Calculated properties

According to r²SCAN+rVV10, antiperovskite Yb3SnO has a volume per atom of 21.2 A^3/atom. Measurements on Yb3SnO (Pm-3m) find a volume of 22.63 Å³/atom (diffraction).
At the VASP (PBEsol, Makov-Payne) level, threefold vacancy beside Ti in polar HfO2 at Δμ(O) = −2 eV shows a first-electron thermal trap depth below the CBM of 1.90 eV, an ionic relaxation energy for the first excess electron of 0.816 eV, an effective U of 0.583 eV and a binding energy of 0.506 eV.
According to r²SCANh, NaBa2VO5 (space group P21/m, #11) has a volume per atom of 16.5 A^3/atom.
According to r2SCAN, ErNiBC (space group P4/nmm) has an E_f of -0.65 eV/atom.